1. Ni16GaSi31H in R3m, NM calculation: r²SCAN formation energy -0.32 eV per atom
2. U3Rh4P4 in Immm, (001) surface: r²SCAN surface energy 1.37 J/m²
3. CaO (calcia) in P63/mmc: r²SCAN formation energy -3.15 eV per atom [measured: CaO (Fm-3m): formation enthalpy -635 kJ/mol (298 K, Kubaschewski thermochemical tables)]
4. Ca2Ir(331) in Fm-3m: r2SCAN+rVV10 work function 2.90 eV
5. ScHf2IrGe2 in Cmcm: r²SCAN volume 18.6 Å³ per atom
6. CuS2 (copper disulphide) in Pa-3: r²SCAN bulk modulus 87 GPa [measured: bulk modulus 99 GPa (powder, synchrotron X-ray diffraction in a diamond anvil cell to 29.6 GPa)]
7. Na3GaP2 in Ibam: r²SCAN shear modulus 14 GPa, Young's modulus 36 GPa
8. Sc5ZrN4 in P63/mmc: r2SCAN+rVV10 density 4.46 g/cm³, energy above competing phases 37 meV/atom, cohesive energy 6.40 eV/atom, states at Fermi level 0.39 per eV per atom
9. Zr2O in P-3m1: r²SCAN surface energy of the lowest termination of the easiest face 1.26 J/m², work function of the lowest termination of the easiest face 4.16 eV
10. ordered NbSe1.5S1.5 in P-1: r²SCAN density 4.94 g/cm³, cohesive energy 4.47 eV/atom
11. LaThIrPt5Ga in Cm: r²SCAN net magnetic moment 0.00 μB per atom
12. hcp hafnium metal: a learned potential, on slabs that it relaxed and DFT didn't mean surface energy of the equilibrium shape, from slabs that a learned potential relaxed and DFT didn't 2.09 J/m², share of the equilibrium shape on its main form of face, from slabs that a learned potential relaxed and DFT didn't 45 %, flatness of the equilibrium shape, from slabs that a learned potential relaxed and DFT didn't 1, elongation of the equilibrium shape, from slabs that a learned potential relaxed and DFT didn't 1.01, sphericity of the equilibrium shape, from slabs that a learned potential relaxed and DFT didn't 0.97
13. LiZnGaSi3S3 in P2/m: r2SCAN+rVV10 volume 19.9 Å³ per atom
14. Ca3PbS4 in I-43m: r²SCAN formation energy -2.00 eV per atom
15. Mg6ZnAlSbTe7 in Pmn21: derived from a search for surface states (r2SCAN+rVV10) (remark: may differ on a face or cut of like energy) share of the crystal's semilocal gap that the face keeps 100 %
16. Pd2PtAl6 in P-3m1: r²SCAN bulk modulus 127 GPa